We ran GLLB-SC on cubic BaCl2 [Fm-3m] (+1.5% uniaxial strain along [001]) and found that its hole effective mass mh* harmonically averaged over directions is 1.320 m0.
We ran SCAN on C15b HfNi5 (remark: doubtful) and found that its spin polarization near EF is -47.05 % and its largest atomic spin magnetic moment is 0.856 Bohr magnetons.
When Li1 Pd1 Pt6 [P4/mmm] (ε_[001] = -1%, uniaxial) is calculated with PBEsol, the density of electronic states g(E) within roughly 0.2 eV on either side of the Fermi level is 1.010 states/eV per atom, the E(ε) − E(0) is 0.711 meV/atom and the tension-positive uniaxial stress is -1.804 GPa.
When calcite CaCO3 [R-3c] is calculated with PBEsol, the cell parameter a is 5.007 angstrom, the cell parameter along the c axis is 16.86 angstrom, the crystal density is 2.725 g/cm³ and the mean distance to the closest neighbouring atom is 1.506 angstrom. Experiment gives it a = 4.99, c = 17 Å (calcite) and a density of 2.71 g/cm³ (calcite, at STP).
When Be1 Ga2 O4 [P21/m] ((001) biaxial strain, ε = +3.6%) is calculated with PET-OMat-S+D3(BJ) (machine-learned potential) (remark: without LO-TO splitting), the maximum zone-center phonon frequency (no LO-TO splitting) is 814 1/cm.
When wurtzite CdTe [P63mc] is calculated with PBE+D4, the hole effective mass mh* harmonically averaged over directions is 0.175 m0. In the lab, CdTe (zincblende, F-43m) shows a hole mass of 0.66 m_e (77 K).
When C1 Hf2 N2 V1 [Imm2] ((010) biaxial strain, ε = -3%) is calculated with PBEsol (remark: not the ground state; doubtful), the density of electronic states g(E) within roughly 0.2 eV on either side of the Fermi level is 0.470 states/eV per atom, the E(ε) − E(0) is 42.75 meV/atom and the direction-averaged in-plane stress σip (positive for tension) is -22.76 GPa.
When NaCuF2 [P4/mmm] is calculated with LDA, the calculated bandgap is 0.00 eV.
We ran PET-OMat-S (machine-learned potential) on MgYGaSnN4 [Pm] and found that its formation enthalpy is -0.64 eV/atom.
When C4 Ta1 Zr5 [P3m1] (at 1.5 GPa) is calculated with r2SCAN, the density of electronic states g(E) within roughly 0.2 eV on either side of the Fermi level is 0.496 states/eV per atom.
When Ge1 Si4 [R3m] (ε_[11-20] = -1.5%, uniaxial) is calculated with PBEsol, the calculated lowest direct band-gap energy E_dir is 1.190 eV.
We ran GFN1-xTB (tight binding) on Mo4SSe7 [P3m1] (remark: doubtful: it relaxed to a cell whose proportions differ from the given one's by over 8%) and found that its atomic volume is 20.0 A^3/atom.
We ran PBE+U on CsHgNiF6 [Imma] and found that its formation enthalpy is -2.16 eV/atom.
When TiNbMo2 [P2/m] is calculated with LDA, the atomic volume is 15.5 A^3/atom.
We ran PBEsol on Ag1 Fe1 Si2 [Pmn21] (at 6 GPa) and found that its net spin moment is 0.25 μ_B/atom.
We ran PET-OMat-S (machine-learned potential) on Ag2 Al3 Cu3 [C2/m] and found that its formation enthalpy is -0.07 eV/atom.
We ran PBE on sodium metaphosphate [R-3c] (+3% equibiaxial strain in (0001), other strain components zero) and found that its E(ε) − E(0) is 5.239 meV/atom and its direction-averaged in-plane stress σip (positive for tension) is 1.986 GPa.
We ran PET-MAD-S 1.6 (machine-learned potential) on Ga3 Pd4 Si1 [R3] and found that its G_VRH is 48.67 GPa, its VRH-averaged elastic modulus E is 130.8 GPa, its single-crystal elastic constant C11 is 196.8 GPa, its single-crystal elastic constant C12 is 106.4 GPa, its single-crystal elastic constant C13 is 106.3 GPa and its single-crystal elastic constant C33 is 222.4 GPa.
We ran PBE+D3(BJ) on MgZnO2 [Pmn21] (-1% biaxial strain in the (001) plane) and found that its calculated bandgap is 1.85 eV. Measurements on MgZnO2 (alloy, P63mc) find a band gap of 4.5 eV (film).
When B1 Ga1 In2 P4 [Pm] is calculated with HSE06@PBE, the calculated bandgap is 0.82 eV.
We ran PBE on Al6 Hf1 O12 Sr1 [C2] ((001) biaxial strain, ε = -0.75%) and found that its longest O–neighbour distance in the first coordination sphere is 1.839 angstrom and its lattice strain perpendicular to the (001) planes is 0.180 %.
When tetrairon nitride [Pm-3m] (ε_[001] = -0.5%, uniaxial) is calculated with SevenNet-0 (machine-learned potential), the atomic volume is 10.0 A^3/atom. In experiments on unstrained Fe4N (P-43m), the volume is 10.89 Å³/atom (diffraction).
We ran PBE+D3(BJ) on Se1 Te3 V2 [P3m1] (cell parameters taken from Mo2SeTe3) and found that its net spin moment is 0.29 μ_B/atom.
We ran LDA on rutile TiO2 [P42/mnm] (+3% biaxial strain in the (100) plane) and found that its atomic volume is 10.3 A^3/atom. When unstrained TiO2 (P42/mnm) is measured, the volume is 10.38 Å³/atom (diffraction).